Simulation summary

[HSE06] AgMoNbS4 (space group Cmcm): calculated band gap = 0.80 eV
[r²SCAN] Ba4SrH4(CN2)3 (space group Pba2): magnetic moment = 0.00 μB/atom
[r²SCAN] Ga3Nb2Zr3 (space group P63/mcm): bulk modulus = 137 GPa
[r²SCAN] LaNi8P2 (space group C2/m): volume = 12.5 Å³/atom
[PBEsol] Ca3MgSe4 (space group Pm-3m), compare: mixture: volume in PBEsol = 24.17 Å³ per atom, formation energy in PBEsol = -1.817 eV per atom
[HSE06] LaNaO15Sr3Ti5 (space group I-42m): calculated band gap = 3.46 eV
[RPBE] Bi4CuMg2NiSm2 (space group R3m), (01-18) facet (remark: relaxed again to a volume 12% larger than its try's): adsorption energy of H by RPBE = -0.14 eV
[r2SCAN+rVV10] CsYZnTe3 (space group Cmcm): volume = 35.6 Å³/atom [experiment: volume = 35.46 Å³/atom (153 K, diffraction)]
[r²SCAN] Ir3Si (space group P4/mbm), (201) facet: adsorption energy of whole H2O in r2SCAN = -0.65 eV
[r2SCAN, of the electrons alone, at long wavelengths] Ba5O9Sr2 (space group I4/mmm): birefringence = 0.062, refractive index = 1.918
[r2SCAN+D4] S4Sb3Ta2 (space group P21/m): magnetic moment = 0.00 μB/atom
[r²SCAN] GaNb5O12 (space group Cmmm) (remark: the magnetic order is undecided): magnetic moment = 0.00 μB/atom
[r²SCAN] Ga2Pt5Sc (space group I4/mmm): shear modulus = 76 GPa, Young's modulus = 204 GPa
[r²SCAN] Dy2Ru2Sn (space group Immm): density = 10.10 g/cm³, energy above competing phases = 37 meV/atom, states at Fermi level = 0.64 per eV per atom
[r²SCAN] B2Mn2Pt (space group Cmmm): largest atomic moment = 3.39 μB, magnetisation = 0.00 T, size of the spin polarisation at Fermi level = 0.00 %, lead of parallel spins over the best other order = -120 meV per magnetic atom
[r²SCAN] Co3MnTa2 (space group R-3m), (01-12) facet: surface energy = 2.78 J/m2
[r2SCAN+rVV10] Ge2Mg3Te2 (space group P-3m1): bulk modulus = 47 GPa
[HSE06] Cu2Se (space group P-1): calculated band gap = 0.42 eV [experiment: Cu2Se (α, Fm-3m): band gap = 1.25 eV]
[r²SCAN] O6RbRu2 (space group P63/mcm): magnetic moment = 0.00 μB/atom
[r2SCAN+U] Ca11Co8Ge12O48Pd (space group C2): largest atomic moment = 3.07 μB, magnetisation = 0.00 T, lead of parallel spins over the best other order = -10 meV per magnetic atom
[r²SCAN] Rh6InAl4Sn (space group P4/mmm): magnetic moment = 0.00 μB/atom
[the study of a defect in HSE06 (on r2SCAN's structures)] dolomite-type B2MgO6Sn, F_O: dopant donor level below the conduction-band bottom, by HSE06 = 1.24 eV, defect's acceptor level by HSE06, above the valence-band top = 4.61 eV, defect's deepest level by HSE06, from the nearer band edge = 1.24 eV
[r²SCAN] CsIr4LaSi4 (space group P4/mmm): shear modulus = 52 GPa, Young's modulus = 127 GPa
[r²SCAN] GeKSe3Sr3 (space group P-42m), spin polarisation off: volume = 31.6 Å³/atom
[r²SCAN] Al3CuSc2 (space group R-3m), (20-25) facet: surface energy = 1.63 J/m2
[r²SCAN] Al7CuZr4 (space group R-3m): mean energy of a set of vacancies = 2.21 eV
[r²SCAN] O4PtZn2 (space group P4122): volume = 11.2 Å³/atom
[r²SCAN] Hf5N4Sc (space group C2/m), (201) facet: work function = 3.99 eV
[r²SCAN] skutterudite As12Os4Pr: shear modulus = 89 GPa, Young's modulus = 222 GPa
[PBEsol] Ti2Nb3S4 (space group C2/m): shear modulus = 78 GPa, Young's modulus = 193 GPa
[r2SCAN+rVV10] Co4CuGa9Ge2 (space group P2), (001) surface, no spin: work function = 4.55 eV
[r²SCAN] As2CHf2 (space group P-3m1): density = 9.07 g/cm³, cohesive energy = 5.91 eV/atom, states at Fermi level = 0.246 per eV per atom